With r2SCAN+D3(BJ), we obtain for cubic perovskite calcium metastannate a volume per atom of 13 A^3/atom. In the lab, it shows a volume of 12.28 Å³/atom (diffraction).

Calculations on WRuO4 (space group No. 65) with PBEsol yield a volume per atom of 11 A^3/atom.

With PET-OMat-S (machine-learned potential), we obtain for ordered In0.5Ga0.5N (space group No. 12) a volume per atom of 11 A^3/atom.

Calculations on Cd3SeTe2 (space group No. 119) with bond-order (force field) yield a volume per atom of 32 A^3/atom.

With LDA, we obtain for FeTi2S4 (space group C2/m) a volume per atom of 14 A^3/atom.

With PBEsol, we obtain for VTaC2 (space group No. 166) a volume per atom of 10 A^3/atom.

Calculations on ZrTi3O8 (space group Cm) with SevenNet-0+D3(BJ) (machine-learned potential) yield a volume per atom of 12 A^3/atom.

Calculations on Cd5HgS3Te3 (space group No. 6) with PET-OMAD-S+D3(BJ) (machine-learned potential) yield a volume per atom of 28 A^3/atom.

With rigid-ion Morse (force field), we obtain for β-quartz germanium(IV) oxide (space group No. 180) a volume per atom of 17 A^3/atom. When GeO2 (P42/mnm) is measured, the volume is 9.23 Å³/atom (diffraction).

With PBEsol, we obtain for MoSi2-type Zr2Pd (space group I4/mmm) a volume per atom of 19 A^3/atom. In experiments on it, the volume is 19.87 Å³/atom (diffraction).

Calculations on Co3Ge2S2 (space group No. 166) with PBEsol yield a volume per atom of 13 A^3/atom.

With PBEsol, we obtain for LaB2O4Cl (space group No. 2) a volume per atom of 13 A^3/atom. Experimentally, it has a volume of 13.53 Å³/atom (diffraction).

Calculations on Ni2AlAs (space group No. 31) with PET-OMat-S (machine-learned potential) yield a volume per atom of 13 A^3/atom.

With PBE, we obtain for Hf2TiSnO8 (space group P2) a volume per atom of 14 A^3/atom.

With PBE, we obtain for HfWN2 (space group No. 174) a volume per atom of 12 A^3/atom.

With PBE, we obtain for Ti2CuAl (space group Pmmm) a volume per atom of 15 A^3/atom.